Computed values

Task: estimate the DFT (PBE) result for Pt2Au2CdGe (P-6m2).
Answer: computed band gap 0.00 eV

Task: estimate the hybrid DFT (HSE06) result for BiSnSbSe4 (R3m).
Answer: computed smallest direct gap 0.407 eV

Task: estimate the DFT (r2SCAN) result for GaB2AsSb2 (P3m1).
Answer: density of states within about 0.2 eV of the Fermi level 0.126 states/eV per atom

Q: What does AM05 give for TiO2 (P42/nmc)?
A: The computed band gap is 2.42 eV.
Measurements on TiO2 (phase not stated) find a band gap of 2.9 eV.

Q: What does DFT (PBEsol) give for AgBiAsI (Pmc21)?
A: The formation energy is 0.15 eV/atom.

Q: What does DFT (PBE) give for a sheet of BaBi2Te4?
A: The ionization energy is 5.71 eV.

Q: What does DFT (PBEsol) give for GaCuSTe (R3m) (-1% strain applied along the [0001] axis) (remark: doubtful)?
A: The shortest distance from S to its first shell of neighbours is 2.207 Å.

Task: estimate the B3LYP result for CaMg2Bi2 (P-3m1) (-4.5% uniaxial strain along [11-20]).
Answer: computed band gap 1.57 eV

Q: What does Tersoff (force field) give for GeSi3 (P3m1) (-1.6% strain applied along the [0001] axis)?
A: The lowest optical phonon at the zone centre (negative if imaginary) is 140.3 cm⁻¹.

Q: What does DFT (r2SCAN) give for WSSe (P-3m1)?
A: The computed smallest direct gap is 1.848 eV.
Experimentally, WSSe (alloy, P63/mmc) has an optical gap of 1.77 eV (1 layer, micro-photoluminescence peak).

Q: What does DFT (PBEsol) give for Sn4PbSe5 (I4/mmm)?
A: The formation energy is -0.46 eV/atom.

Q: What does DFT (PBEsol) give for NbVO5 (Pnma) (+3.6% biaxial strain in the (001) plane, other dimensions held)?
A: The computed band gap is 1.69 eV.

Task: estimate the PET-OMAD-S (machine-learned potential) result for In4NPAs2 (Pm) (+1.2% strain applied along the [010] axis).
Answer: volume 24.0 Å³/atom

Q: What does DFT (PBEsol) give for Cr3Se4 (C2/m)?
A: The volume is 18.6 Å³/atom.

Task: estimate the DFT (PBEsol) result for CuAgSc2Cl8 (P-4) (+4.5% biaxial strain parallel to (110)).
Answer: volume 28.9 Å³/atom

Task: estimate the DFT (PBE) result for wurtzite AlSb (remark: doubtful).
Answer: static dielectric constant 13.1
In experiments on AlSb (zincblende, F-43m), the static permittivity is 11.